| crystal | symmetry | system | method | atomic volume [Å3/atom] | expt. |
|---|---|---|---|---|---|
| 1T-SnSeS | - | 1/1 superlattice | rVV10 | 25.3 | - |
| Zr2Si | P4/nmm | - | r2SCAN | 19.6 | Zr2Si (I4/mcm): volume 19.39 Å³/atom (diffraction) |